Calculated properties

When layered LiO2Ti is calculated with LDA, the density of states within about 0.2 eV of the Fermi energy is 0.397 states/eV per atom and the mean magnitude of the group velocity on the Fermi surface is 3.858 10⁵ m/s.

When TaNbC (P3m1) is calculated with PBE, the lattice parameter along the a axis is 3.129 Å, the lattice parameter c is 24.89 Å, the ρ is 11.25 g/cm³, the avg. NN distance rNN is 2.196 Å, the minimum first-shell coordination distance d_min of Nb is 2.195 Å and the longest Nb–X distance (X = first-shell neighbor) is 2.201 Å.

We ran PBE on Br2CsIPb (Amm2) (+1.5% strain applied along the [100] axis) and found that its average electron effective mass is 0.22 m_e.

We ran PBEsol+SOC on intermetallic W7Re (P-4m2) (remark: doubtful: it includes the strain energy of another functional's geometry) and found that its ΔEf is 0.10 eV atom⁻¹.

When yttrium niobium oxide (YNbO4) (P21) ((001)-plane biaxial strain: -3%, cell clamped out of plane) is calculated with PET-OMat-S (machine-learned potential), the strain energy is 28.48 meV atom⁻¹ and the average in-plane normal stress (+ tensile, − compressive) is -12.90 GPa.

When intermetallic Cu5NiSn2 (Pmm2) (+1.2% strain applied along the [001] axis) is calculated with LDA, the volume per atom is 13.3 Å³/atom.

When CsI (Fm-3m) (+3% biaxial strain in the (001) plane, other dimensions held) is calculated with PBE+D3(BJ)+SOC, the lowest zone-center optical phonon frequency (negative if imaginary) is 52.15 cm-1.

We ran rev-vdW-DF2 on Sb2Se2SnTe2 (R3m) (+3% strain applied along the [1-100] axis) and found that its volume per atom is 30.0 Å³/atom.

When intermetallic Hf2RuNi (P4/mmm) (under biaxial strain of +2% in the (001) plane) is calculated with PBEsol, the density of states within about 0.2 eV of the Fermi energy is 0.721 states/eV per atom and the average in-plane normal stress (+ tensile, − compressive) is 5.560 GPa.

We ran HSE06@PBE on AsIn3P2 (Cm) ((001)-plane biaxial strain: -3%, cell clamped out of plane) and found that its theoretical Eg is 1.19 eV.

When scandium gallium aluminum oxide (Sc2GaAlO6) (Cm) (at a pressure of 5 GPa) is calculated with PBE, the lattice parameter along the a axis is 12.07 Å, the unit-cell edge length b is 3.153 Å, the lattice parameter c is 5.770 Å, the ρ is 4.289 g/cm³, the avg. NN distance rNN is 1.898 Å and the minimum first-shell coordination distance d_min of Sc is 1.991 Å.

We ran mBJ on SnSi2O6 (C2) (-1.5% biaxial strain in the (001) plane) and found that its theoretical Eg is 5.62 eV.

We ran r²SCAN on aluminum indium gallium oxide (AlInGa2O6) (P-3m1) and found that its bulk modulus is 210 GPa.

We ran r²SCAN on zinc-blende BP (F-43m) and found that its volume per atom is 11.7 Å³/atom. Experimentally, it has a volume of 11.77 Å³/atom (diffraction).

When CdGeS3 (R3m) is calculated with PBE+D3(BJ), the density of states within about 0.2 eV of the Fermi energy is 0.422 states/eV per atom.

We ran GFN1-xTB (tight binding) on beta1-Ni3Si (under biaxial strain of +2% in the (001) plane) and found that its lowest zone-center optical phonon frequency (negative if imaginary) is -74.18 cm-1.

We ran PBE on copper selenide (CuSe) (P63/mmc) (initial structure: NiAs type) and found that its ρ is 6.840 g/cm³, its avg. NN distance rNN is 2.603 Å, its lattice parameter along the a axis is 3.873 Å, its lattice parameter c is 5.327 Å and its minimum pair distance r_min around Cu sites is 2.603 Å. Measurements on CuSe (klockmannite (α), P63/mmc) find a density of 5.99 g/cm³.

When hafnium titanium selenide (Hf2TiSe6) (P-3m1) (under biaxial strain of +2.4% in the (11-20) plane) is calculated with PBE+D3(BJ), the volume per atom is 23.9 Å³/atom.

When lanthanum lutetium aluminum oxide (LaLuAl2O6) (R32) (under biaxial strain of -2.4% in the (0001) plane) is calculated with PBE (remark: doubtful), the hole effective mass (harmonic mean over directions) is 1.725 m_e.

We ran PBEsol on intermetallic LiRuZn2 (Fm-3m) and found that its volume per atom is 13.1 Å³/atom.

We ran SCAN on Cu6FeGeS8 (F-43m) (at 20 GPa) (remark: doubtful) and found that its largest local magnetic moment (spin contribution) is 2.398 μB.

We ran GFN1-xTB (tight binding) on In7P5As2 (R3m) (-2.4% uniaxial strain along [0001]) and found that its strain energy is 3.684 meV atom⁻¹ and its stress along the uniaxial loading direction (positive for tension) is -1.790 GPa.

We ran PET-OMAD-S+D3(BJ) (machine-learned potential) on Ga2SeS (P-6m2) (remark: without LO-TO splitting) and found that its maximum zone-center phonon frequency (no LO-TO splitting) is 348 cm-1. Experimentally, GaSe0.5S0.5 (alloy, layered hexagonal, P63/mmc) has a highest zone-centre phonon of 340 cm⁻¹ (Raman spectroscopy).

We ran LDA on CGa2S (P3m1) (lattice parameters set to Al2CS values) and found that its lowest zone-center optical phonon frequency (negative if imaginary) is 99.22 cm-1, its ε∞ (isotropic average) is 8.180 and its orientationally averaged refractive index in the long-wavelength limit is 2.860.

When melilite-type Ba2Ge2MgO7 is calculated with PET-MAD-S 1.6 (machine-learned potential), the volume per atom is 16.3 Å³/atom.

We ran GW (G0W0 from LDA) on sodium iron nitride (NaFeN) (P63mc) ((10-10)-plane biaxial strain: +1%, cell clamped out of plane) and found that its theoretical Eg is 0.50 eV.

We ran PBE on MgSi2 (P-3m1) (remark: without LO-TO splitting) and found that its maximum zone-center phonon frequency (no LO-TO splitting) is 431 cm-1.

When As2Mg3P2Sb2 (Cmm2) (+0.5% strain applied along the [010] axis) is calculated with r²SCAN, the lattice parameter along the a axis is 8.689 Å, the unit-cell edge length b is 8.904 Å, the lattice parameter c is 6.225 Å, the ρ is 3.643 g/cm³, the avg. NN distance rNN is 2.653 Å and the minimum first-shell coordination distance d_min of As is 2.686 Å.

When lanthanum yttrium aluminum oxide (LaYAl2O6) (I-42m) (under biaxial strain of -1.5% in the (001) plane) is calculated with PBE, the ε⊥ (normal to the (001) plane) is 1.171 %.

We ran LDA on Cr3SnO8 (C2/m) (+1.5% biaxial strain in the (001) plane) and found that its longest Cr–X distance (X = first-shell neighbor) is 1.947 Å and its ε⊥ (normal to the (001) plane) is -1.927 %.

When tantalum tungsten sulfide (Ta2WS6) (Cm) is calculated with PBE+D3(BJ), the lattice parameter along the a axis is 5.641 Å, the unit-cell edge length b is 9.772 Å, the lattice parameter c is 6.216 Å, the ρ is 7.508 g/cm³, the avg. NN distance rNN is 2.428 Å and the lattice angle β of the conventional cell is 107.7 deg.

When zinc-blende ClCu (F-43m) (uniaxial ε_[110] = +4.5%, ε⊥ = 0) is calculated with GFN1-xTB (tight binding), the strain energy is 10.52 meV atom⁻¹ and the stress along the uniaxial loading direction (positive for tension) is 3.548 GPa.